formula & space group & experimental value & theory & calculated Eg [eV] \\
\hline
tetragonal K2PdBr4 & P4/mmm & optical gap = 1.82 eV (single crystal, 8 K, optical absorption) & HSEsol & 2.61 \\